When ZnBeSeTe [R3m, no. 160] (+3% [0001] uniaxial strain) is calculated with PBEsol on HSE06 bands + spin-orbit coupling, the electron mobility averaged over all directions at 300 K is 795.9 cm²/(V s), the electron mobility parallel to the applied stress at 300 K is 853.2 cm²/(V s), the mean electron mobility transverse to the applied stress at 300 K is 767.2 cm²/(V s), the direction-averaged hole drift mobility at 300 K is 227.1 cm²/(V s), the μ_h along the stress axis at 300 K is 77.03 cm²/(V s) and the average μ_h normal to the stress axis at 300 K is 302.1 cm²/(V s).
We ran GLLB-SC on ZnHgS2 [P3m1, no. 156] and found that its effective mass of electrons is 0.12 m₀.
When zincblende CdTe (+2.4% (001) biaxial strain) is calculated with r2SCAN, the average volume per atom is 35.5 Å3/atom. When unstrained CdTe (F-43m) is measured, the volume is 34.01 Å³/atom (diffraction).
When B2 AlCo (+1% [001] uniaxial strain) is calculated with optB88-vdW, the mean density of states in a window of roughly ±0.2 eV centred on E_F is 0.418 states/eV per atom, the strain energy is 0.855 meV atom⁻¹ and the uniaxial tensile stress (negative in compression) is 2.114 GPa.
When HfZrO4 [I4_1/a, no. 88] is calculated with SCAN, the effective mass of electrons is 0.86 m₀.
When A15 V3Si [Pm-3n, no. 223] is calculated with PET-OMAD-S (machine-learned potential), the longitudinal acoustic velocity (polycrystalline average) is 7.109 km s⁻¹, the aggregate shear-wave velocity V_S is 3.788 km s⁻¹ and the θ_D from the mean sound velocity is 542.6 K. In the lab, V3Si (Pm-3n) shows a longitudinal speed of sound of 7.12 km/s (by ultrasound), a transverse speed of sound of 3.82 km/s (by ultrasound) and a Debye temperature of 530 K.
We ran PET-OMat-S (machine-learned potential) on MgTi2 [P6_3/mmc, no. 194] and found that its ΔE_f is 0.25 eV atom⁻¹.
We ran PET-OMAD-S (machine-learned potential) on beta-Sn ((001) in-plane biaxial strain of +2.4%, no out-of-plane cell relaxation) (remark: without LO-TO splitting) and found that its highest Γ-point phonon frequency is 111 cm⁻¹. When unstrained Sn (β-Sn, I41/amd) is measured, the highest zone-centre phonon is 132.5 cm⁻¹ (Γ5 mode, neutron scattering).
When marcasite FeS2 [Pnnm, no. 58] is calculated with PET-OMAD-S+D3(BJ) (machine-learned potential), the average volume per atom is 12.7 Å3/atom. Experimentally, it has a volume of 13.61 Å³/atom (diffraction).
When CrB-type CaSi [Cmcm, no. 63] is calculated with r2SCAN, the mean density of states in a window of roughly ±0.2 eV centred on E_F is 0.369 states/eV per atom, the ħω_p (directional average) is 2.707 eV and the directionally averaged resistivity–mean free path product is 31.27 10⁻¹⁶ Ω m².
When ScAg2 [I4/mmm] (on the lattice of ScCu2) is calculated with r2SCAN, the mean density of states in a window of roughly ±0.2 eV centred on E_F is 0.298 states/eV per atom and the Fermi velocity averaged over the Fermi surface is 6.035 10⁵ m/s.
We ran r2SCAN on C15 Rh2La [Fd-3m, no. 227] (remark: doubtful) and found that its mean density of states in a window of roughly ±0.2 eV centred on E_F is 0.458 states/eV per atom.
When Zn2CaSb2 [P-3m1, no. 164] is calculated with PET-OMAD-S (machine-learned potential), the ΔE_f is -0.44 eV atom⁻¹.
When TiP [P6_3/mmc, no. 194] is calculated with r2SCAN, the average volume per atom is 15.8 Å3/atom.
We ran PBEsol on NbIr [P4/mmm] and found that its elastic modulus C13 is 214.5 GPa, its elastic modulus C33 is 465.4 GPa, its elastic modulus C44 is 148.5 GPa, its Voigt-Reuss-Hill Poisson ratio ν_VRH is 0.319, its longitudinal acoustic velocity (polycrystalline average) is 5.363 km s⁻¹ and its aggregate shear-wave velocity V_S is 2.766 km s⁻¹.
When InScN2 [P-4m2] is calculated with LDA, the hole effective mass (harmonic mean over directions) is 1.069 m₀, the G_Hill is 44.96 GPa, the Young's modulus E in the Hill approximation is 122.7 GPa, the elastic modulus C11 is 246.1 GPa and the elastic modulus C12 is 84.58 GPa.
We ran GW (G0W0 from PBE) on AlScN2 [P4/mmm, no. 123] and found that its calculated direct band gap is 1.740 eV.
When antifluorite Na2S [Fm-3m] (at 4 GPa) is calculated with PET-MAD-S 1.6 (machine-learned potential), the Tr(κ_L)/3 at 300 K is 16.14 W m-1 K-1 and the mean κ_lat of the monoisotopic crystal at T = 300 K is 16.22 W m-1 K-1.
We ran PBEsol on La4P3Te [Pm-3m] and found that its crystallographic density D_x is 5.711 g/cm³, its average nearest-neighbor distance is 3.044 Å, its cell parameter a is 6.088 Å, its average distance from Te to its 6 nearest neighbors is 3.044 Å and its average distance from P to its 6 nearest neighbors is 3.044 Å.
When LaNaO2 [R-3m, no. 166] is calculated with PBEsol, the elastic modulus C33 is 76.70 GPa, the elastic modulus C44 is 24.06 GPa, the Voigt-Reuss-Hill Poisson ratio ν_VRH is 0.282, the longitudinal acoustic velocity (polycrystalline average) is 4.803 km s⁻¹, the aggregate shear-wave velocity V_S is 2.648 km s⁻¹ and the θ_D from the mean sound velocity is 349.5 K.
We ran PET-OMAD-S (machine-learned potential) on Zn5Sr [P6/mmm, no. 191] and found that its elastic modulus C44 is 42.72 GPa, its Voigt-Reuss-Hill Poisson ratio ν_VRH is 0.271, its longitudinal acoustic velocity (polycrystalline average) is 4.100 km s⁻¹, its aggregate shear-wave velocity V_S is 2.298 km s⁻¹ and its θ_D from the mean sound velocity is 291.8 K.
When B2 ZnY [Pm-3m, no. 221] is calculated with revPBE, the average volume per atom is 23.2 Å3/atom. Experiment gives it a volume of 22.90 Å³/atom (diffraction).
We ran LDA+SOC on β-Pd3Mg [Pm-3m, no. 221] and found that its mean density of states in a window of roughly ±0.2 eV centred on E_F is 0.929 states/eV per atom and its Fermi velocity averaged over the Fermi surface is 3.351 10⁵ m/s.
We ran WC on rocksalt NaBr [Fm-3m, no. 225] (-1% [001] uniaxial strain) and found that its strain energy is 0.370 meV atom⁻¹ and its uniaxial tensile stress (negative in compression) is -0.435 GPa.